First-principles data

r2SCAN+rVV10 gives LiFe(AsO4)(OH) (space group P-1) a maximum local magnetic moment of 3.96 Bohr magnetons, a saturation magnetic polarisation Js of 0.00 T and an energy gain of the FM state over the most stable alternative spin configuration of -70 meV per magnetic atom. r2SCAN meta-GGA predicts that hexagonal Bi2SrO6 (space group P6_3/mcm) has an optical dielectric constant calculated with r2SCAN of 3.98. r2SCAN meta-GGA gives cubic RuBa2H6 (space group Fm-3m) a crystallographic density Dx of 4.89 g/cm^3 and a cohesive energy (E_coh) of 3.38 eV atom⁻¹. r2SCAN meta-GGA predicts that tetragonal Re2B (space group I4/mcm) has a net spin moment of 0.00 μB per atom. r2SCAN meta-GGA gives LiPF6 (space group R-3) an optical dielectric constant calculated with r2SCAN of 1.88. r2SCAN meta-GGA gives tetragonal Zn2Pt2KB (space group P4/mmm) (non-spin-polarized) a crystallographic density Dx of 8.96 g/cm^3, a cohesive energy (E_coh) of 3.79 eV atom⁻¹ and a total DOS at the Fermi energy of 0.63 per eV per atom. r2SCAN meta-GGA predicts that LaFeCoB2 (space group I-4m2) has a calculated band gap of 0.00 eV. r2SCAN meta-GGA predicts that cubic TiZrF6 (space group Fm-3m) has a mean atomic volume of 17.3 A^3/atom. In experiments on TiZrF6 (Fm-3m), the volume is 17.29 Å³/atom (diffraction). r2SCAN+U predicts that NiMn2F6 (space group R3) has a maximum local magnetic moment of 4.22 Bohr magnetons, a saturation magnetic polarisation Js of 0.78 T and an energy gain of the FM state over the most stable alternative spin configuration of -25.3 meV per magnetic atom. DFT (PBE) predicts that rhombohedral Eu2PI (space group R-3m) has a maximum local magnetic moment of 6.76 Bohr magnetons, a saturation magnetic polarisation Js of 1.29 T, a magnitude of the spin polarization at the Fermi level of 97 % and an energy gain of the FM state over the most stable alternative spin configuration of 2 meV per magnetic atom. r2SCAN+rVV10 predicts that tetragonal VMnLiF6 (space group P4_2nm) has a maximum local magnetic moment of 4.18 Bohr magnetons, a saturation magnetic polarisation Js of 0.00 T and an energy gain of the FM state over the most stable alternative spin configuration of -27 meV per magnetic atom. r2SCAN+U predicts that tetragonal VSrBaO4 (space group P4/nmm) has a mean atomic volume of 14.3 A^3/atom.